Simulation summary

With r2SCAN+rVV10, we obtain for the (10-12) surface plane of wurtzite GaSb (P63mc, #186) (remark: may be polar) a surface energy of 0.82 J/m². With DFT (r2SCAN), we obtain for Sc3Hf4Co4Cu3Sn3Sb4 (Imm2, #44) a modulus of rigidity (G) of 78 GPa and an E of 194 GPa. Calculations on spinel ZnGa2O4 with HSEsol yield a mean atomic volume of 10.1 Å³ per atom. Calculations on Rb2MoO4 (Fd-3m) with r2SCAN+rVV10 yield a heat of formation of -2.24 eV per atom. In the lab, Rb2MoO4 (C2/m) shows a formation enthalpy of -1493.7 kJ/mol. With DFT (r2SCAN), we obtain for Sr2RuTaO6 (P21/c) a maximum on-site magnetic moment of 0.61 Bohr magnetons, a net magnetization of 0.09 T and a FM stabilisation energy against the most favourable competing order of 17 meV per magnetic atom. Calculations on the (100) surface plane of KPtGa6 (P4/mmm, #123) with DFT-PBEsol yield a surface energy of 0.78 J/m². Calculations on YHf2WRe5 (C2221, #20) with DFT (r2SCAN) yield a calculated density of 16.18 g/cm^3, a formation energy with respect to competing phases of 22 meV per atom, a cohesive energy (E_coh) of 7.26 eV per atom and a Fermi-level density of states of 0.70 per eV per atom. With DFT (r2SCAN), we obtain for the (010) surface plane of Hf2Ta4Rh7GeSb5Te (P1, #1) (remark: may be polar) a surface energy of 1.67 J/m². With r2SCAN+rVV10, we obtain for the (110) surface plane of Ba2PdH4 (P21/m, #11) a surface energy of 0.59 J/m². Calculations on MgBe3Se4 (Amm2, #38) with r2SCAN+rVV10 yield a modulus of rigidity (G) of 36 GPa and an E of 92 GPa. With DFT (r2SCAN), we obtain for hexagonal KLaF4 (P-6, #174) a modulus of rigidity (G) of 28 GPa and an E of 74 GPa. Calculations on Nd4Si2O7Se3 (I41/amd) with DFT (r2SCAN) yield a calculated density of 6.13 g/cm^3 and a formation energy with respect to competing phases of -3 meV per atom. Calculations on Hf2MnIr (Amm2) with DFT (r2SCAN) yield a maximum on-site magnetic moment of 3.40 Bohr magnetons, a net magnetization of 0.48 T, a magnitude of the spin polarisation P at the Fermi energy of 8 % and a FM stabilisation energy against the most favourable competing order of 21 meV per magnetic atom. With DFT (r2SCAN), we obtain for the (110) surface plane of BiTh2TaO8 (I-42m, #121) (remark: perhaps lowered by a distortion) a surface energy of 1.04 J/m². Calculations on CsHf12Sb4Te4 (Cmmm) with a learned potential, on slabs that it relaxed and DFT didn't yield a Wulff-averaged surface energy from slabs optimized by a machine learning interatomic potential without DFT relaxation of 0.56 J/m², an area fraction of the dominant facet family in the Wulff shape (MLIP-relaxed slabs, no DFT relaxation) of 65 %, a Wulff shape flatness (MLIP-relaxed slabs, no DFT relaxation) of 3.74, an equilibrium morphology elongation (slabs optimised with an ML potential, not with DFT) of 1.03 and a Wulff particle sphericity Ψ (surface slabs relaxed by a machine-learning force field, not DFT) of 0.68. Calculations on PdCu3 (P63/mmc, #194) with DFT (r2SCAN) yield a bulk modulus B of 169 GPa. Calculations on the (111) surface plane of Na2Ge2Se5 (Cmcm, #63) with r2SCAN+rVV10 yield a surface energy of 0.24 J/m². With DFT (r2SCAN), we obtain for Cs2AuSi (I-42m, #121) a bulk modulus B of 9 GPa. Calculations on B6PoO12 (R-3, #148) with DFT (r2SCAN) yield a net spin moment of 0.00 μ_B/atom. Calculations on Mg12Ni23VO36 (Amm2, #38) with r2SCAN+U (remark: the magnetic order is undecided) yield a maximum on-site magnetic moment of 2.22 Bohr magnetons, a net magnetization of 0.02 T and a FM stabilisation energy against the most favourable competing order of -70 meV per magnetic atom. Calculations on ScMn6Sn6 (P6/mmm) with DFT (r2SCAN) (remark: the magnetic order is undecided) yield a maximum on-site magnetic moment of 3.57 Bohr magnetons, a net magnetization of 0.00 T, a magnitude of the spin polarisation P at the Fermi energy of 0.00 % and a FM stabilisation energy against the most favourable competing order of -3.4 meV per magnetic atom. When it is measured, the ordered moment is 2.19 μB (for Mn, 2 K, neutron diffraction). Calculations on the (2-1-13) surface of NaLiHfZr3N6 (P3112) with DFT (r2SCAN) yield a surface energy of 1.34 J/m². Calculations on Ba11Sb4Te5 (Cc) with hybrid DFT (HSE06) yield a computed energy band gap of 1.69 eV. Calculations on Zn2Rh3O8 (R-3m, #166) with DFT (r2SCAN) yield a bulk modulus B of 154 GPa.